DFT results

1. tetragonal Na3VO4 (space group I-42m): r2SCAN meta-GGA (remark: doubtful) hole mass (harmonic mean over directions) 6.966 m_e
2. monoclinic Ga2Al2GeO8 (space group Cm), +0.8% biaxial strain in the (001) plane: DFT (PBE) longest distance from Al to its first shell of neighbours 2.016 Å, strain normal to the (001) plane -0.501 %
3. monoclinic La5YO9 (space group Cm), -3.6% biaxial strain in the (010) plane: DFT (PBEsol) volume 15.0 Å³/atom
4. tetragonal LuPrSn6 (space group P4/mmm), +1.6% biaxial strain in the (001) plane, other dimensions held: DFT (PBE) density of states within about 0.2 eV of the Fermi level 0.955 states/eV per atom, spin polarisation near the Fermi level 44.26 %, largest spin moment on one atom 2.121 μB, energy relative to the unstrained cell 4.141 meV/atom, mean in-plane stress, positive in tension 1.697 GPa
5. trigonal InGaAl2N4 (space group P3m1), -2% biaxial strain in the (0001) plane: HSEsol calculated band gap 2.17 eV
6. monoclinic ordered Hf0.25Ti0.75Si (space group Pm): PET-OMat-S (machine-learned potential) volume 15.5 Å³/atom
7. CoNi2Ge6 (space group I4/mmm): DFT (PBE) density of states within about 0.2 eV of the Fermi level 0.411 states/eV per atom
8. AlP (space group R-3m), at 12 GPa: DFT-LDA (remark: doubtful: the gap is so narrow that the bands may be inverted) hole mass (harmonic mean over directions) 0.418 m_e
9. CdCl2 (space group P42/mnm): LDA (VWN) calculated band gap 2.11 eV [observed: CdCl2 (R-3m): band gap 6.4 eV (single crystal, near-normal-incidence reflectance)]
10. tetragonal Cu2CdSiSe4 (space group I-4): DFT (PBEsol) formation energy -0.35 eV/atom
11. trigonal W2V2Se3Te5 (space group P3m1), spins alternating (0001) planes: LAK density of states within about 0.4 eV of the Fermi level 0.276 states/eV per atom, largest spin moment on one atom 1.217 μB
12. Zr2CrSi6 (space group C222): DFT (PBE) lattice constant a 4.799 Å, lattice constant b 8.535 Å, lattice constant c 6.662 Å, density 4.905 g/cm³, mean distance to the nearest neighbour 2.554 Å, shortest distance from Zr to its first shell of neighbours 2.656 Å
13. rhombohedral ordered Sc0.6Ga0.4N (space group R-3m): MACE-MPA-0 (machine-learned potential) volume 10.8 Å³/atom
14. orthorhombic In4PAs2Sb (space group Amm2): DFT (PBEsol) lattice constant a 4.344 Å, lattice constant b 8.709 Å, lattice constant c 12.29 Å, density 5.441 g/cm³, mean distance to the nearest neighbour 2.617 Å, shortest distance from As to its first shell of neighbours 2.611 Å
15. perovskite SrTaNO2, -1.2% biaxial strain in the (001) plane: DFT (PBEsol) lattice constant a 5.528 Å, lattice constant c 8.249 Å, density 8.290 g/cm³, mean distance to the nearest neighbour 2.126 Å, shortest distance from Ta to its first shell of neighbours 2.003 Å, longest distance from Ta to its first shell of neighbours 2.062 Å [observed: unstrained SrTaNO2 (tetragonal perovskite, I4/mcm): a = 5.703 Å (powder, X-ray Rietveld refinement)]
16. CuInS2 (space group P63/mmc): MS2 (remark: doubtful: it includes the strain energy of another functional's geometry) formation energy -0.38 eV/atom [observed: CuInS2 (I-42d): formation enthalpy -221.7 kJ/mol]
17. trigonal ordered W0.5Mo0.5N (space group P-3m1): DFT (PBE) density of states within about 0.4 eV of the Fermi level 0.366 states/eV per atom
18. monoclinic Mg3Cd4HgS8 (space group Pm): MACE-MPA-0 (machine-learned potential) volume 25.2 Å³/atom
19. MnP-type CrP (space group Pnma): r2SCAN meta-GGA density of states within about 0.2 eV of the Fermi level 0.725 states/eV per atom
20. InAlS3 (space group R-3): SevenNet-0 (machine-learned potential) elastic constant C44 9.99 GPa, Poisson's ratio (Hill average) 0.393, longitudinal speed of sound in a polycrystal 4.878 km/s, transverse speed of sound in a polycrystal 2.048 km/s, elastic Debye temperature 253.7 K
21. B4Al2P5As (space group Pmm2): PET-MAD-S 1.6 (machine-learned potential) shear modulus (Hill average) 89.68 GPa, Young's modulus (Hill average) 215.8 GPa, Poisson's ratio (Hill average) 0.203, Vickers hardness (empirical estimate) 13.54 GPa, longitudinal speed of sound in a polycrystal 8.808 km/s, transverse speed of sound in a polycrystal 5.375 km/s
22. orthorhombic HfMnZn (space group Ama2), on the lattice of TaMnZn: r2SCAN meta-GGA density of states within about 0.4 eV of the Fermi level 0.791 states/eV per atom
23. trigonal GaAl2P3 (space group P3m1): DFT (PBEsol) volume 20.3 Å³/atom
24. rhombohedral Zn2SnSiO6 (space group R3): DFT-LDA volume 9.7 Å³/atom
25. trigonal Y2CdSe4 (space group P3m1), P3m1 order with 25% unlike pairs: DFT (PBE) calculated band gap 0.00 eV
26. InGaS2, sheet: MS2 (remark: doubtful) ionization potential 6.37 eV
27. K2NiF4-type Ba2SnO4: optB88-vdW volume 17.2 Å³/atom [observed: volume 16.17 Å³/atom (diffraction)]
28. K3P (space group P63/mmc): GW (G₀W₀@PBE) calculated smallest direct gap 0.515 eV
29. orthorhombic SrPbSn2O6 (space group Amm2): WC (remark: doubtful: it includes the strain energy of another functional's geometry) formation energy -1.84 eV/atom
30. hexagonal ordered W0.5Mo0.5S2 (space group P-6m2), -2% biaxial strain in the (0001) plane: GFN1-xTB (tight binding) (remark: doubtful: it relaxed to a cell whose proportions differ from the given one's by over 8%) lowest optical phonon at the zone centre (negative if imaginary) 24.31 cm⁻¹
31. Au2Cu2In3Sn (space group Pmm2), -1% biaxial strain in the (010) plane: r2SCAN meta-GGA volume 19.5 Å³/atom
32. tetragonal ordered Zr0.6Ti0.4O2 (space group I4/mmm), at 3 GPa: DFT (PBE) lattice constant a 3.530 Å, lattice constant c 24.98 Å, density 5.647 g/cm³, mean distance to the nearest neighbour 2.149 Å, shortest distance from Zr to its first shell of neighbours 2.182 Å, longest distance from Zr to its first shell of neighbours 2.184 Å